Computed values

With HSE06, we obtain for monoclinic KTaCl6 (C2/c) a calculated least direct gap of 3.89 eV.
With HSE06, we obtain for trigonal CaAs2O6 (P-31m) a calculated least direct gap of 6.09 eV.
With HSE06, we obtain for La3Al5O12 (Ia-3d) a calculated least direct gap of 5.24 eV, a calculated band gap with spin-orbit coupling of 5.23 eV, a density of 5.21 g/cm³ and an energy above competing phases of 55 meV/atom.
Calculations on tetragonal Na2LaYF8 (I-4) with HSE06 yield a calculated least direct gap of 9.26 eV, a density of 4.05 g/cm³ and an energy above competing phases of 2 meV/atom.
With HSE06, we obtain for Sn2SiTe6 (C2/c) a calculated least direct gap of 1.31 eV.
Calculations on rhombohedral Zn3InGaO6 (R3m) with HSE06 yield a calculated least direct gap of 2.80 eV.
With HSE06+D3, we obtain for triclinic ScGeTe4 (P-1) a calculated least direct gap of 0.63 eV, a density of 5.89 g/cm³ and an energy above competing phases of 59 meV/atom.
Calculations on orthorhombic perovskite SrPbO3 with HSE06 yield a calculated least direct gap of 1.38 eV. As measured, it has a band gap of 1.76 eV (optical).
Calculations on monoclinic Zn3Ta2O8 (C2/c) with HSE06 yield a calculated least direct gap of 5.40 eV, a density of 7.09 g/cm³ and an energy above competing phases of -14 meV/atom. Measurements on it find a band gap of 4.5 eV (powder, UV-Vis diffuse reflectance).
With HSE06, we obtain for tetragonal CaTi4O9 (P4/n) a calculated least direct gap of 4.58 eV, a density of 3.50 g/cm³ and an energy above competing phases of 105 meV/atom.
With HSE06, we obtain for monoclinic BiInTa2O8 (P2/c) a calculated least direct gap of 4.75 eV and a calculated band gap with spin-orbit coupling of 4.16 eV.
With r2SCANh, we obtain for YScN2 (R-3m) a calculated least direct gap of 1.68 eV, a calculated band gap with spin-orbit coupling of 0.96 eV, a density of 5.19 g/cm³ and an energy above competing phases of 60 meV/atom.
With HSE06, we obtain for MgSiO3 (P-1) a calculated least direct gap of 6.26 eV. As measured, MgSiO3 (enstatite, Pbca) has a band gap of 8.8 eV (300 K, normal-incidence specular reflectance).
With HSE06, we obtain for monoclinic CaGd2Te4 (C2/m) a calculated least direct gap of 1.85 eV and a calculated band gap with spin-orbit coupling of 1.28 eV.
Calculations on palmierite-type Ba3Nb2O8 (R-3m) with r2SCAN yield a calculated least direct gap of 5.40 eV.
Calculations on triclinic HfSe2S (P-1) with HSE06 yield a calculated least direct gap of 1.29 eV.
With r2SCAN+U, we obtain for monoclinic AgCoF5 (C2/c) a calculated least direct gap of 1.13 eV.
Calculations on orthorhombic RbPbAsO4 (Pnma) with HSE06 yield a calculated least direct gap of 4.93 eV.
With r2SCANh, we obtain for triclinic Mg3Fe3(PO4)4 (P1) a calculated least direct gap of 2.83 eV, a density of 3.21 g/cm³ and an energy above competing phases of 5 meV/atom.
With HSE06, we obtain for AsN9 (P21/c) a calculated least direct gap of 4.56 eV.
Calculations on orthorhombic Mg2CdZn2S5 (Imm2) with r2SCAN+rVV10 yield a calculated least direct gap of 2.62 eV.
With HSE06, we obtain for trigonal HfSeS (P3m1) a calculated least direct gap of 2.45 eV.
Calculations on orthorhombic SrAu2GeSe4 (I222) with HSE06 yield a calculated least direct gap of 1.44 eV.
Calculations on ScSI (Pmmn) with HSE06 yield a calculated least direct gap of 2.75 eV.
Calculations on monoclinic LaP2 (Cc) with HSE06 yield a calculated least direct gap of 1.31 eV.
Calculations on trigonal Pb3SiO8 (P3221) with HSE06 yield a calculated least direct gap of 0.19 eV.
With HSE06, we obtain for orthorhombic AgMg2GaS4 (Pmn21) a calculated least direct gap of 3.46 eV.
With HSE06, we obtain for orthorhombic CsPN2 (Cmce) a calculated least direct gap of 4.06 eV.
With HSE06, we obtain for monoclinic Cu2GaAlTe2S2 (C2) a calculated least direct gap of 1.56 eV and a calculated band gap with spin-orbit coupling of 1.43 eV.
Calculations on orthorhombic K2CrO4 (Pnma) (nonmagnetic calculation) with r2SCAN+U yield a calculated least direct gap of 3.34 eV.
With HSE06, we obtain for orthorhombic ZnPt3O6 (Cmmm) a calculated least direct gap of 1.31 eV, a calculated band gap with spin-orbit coupling of 1.14 eV, a density of 11.19 g/cm³ and an energy above competing phases of -30 meV/atom.
Calculations on MgGa2SnN4 (I-42m) with HSE06 yield a calculated least direct gap of 2.44 eV.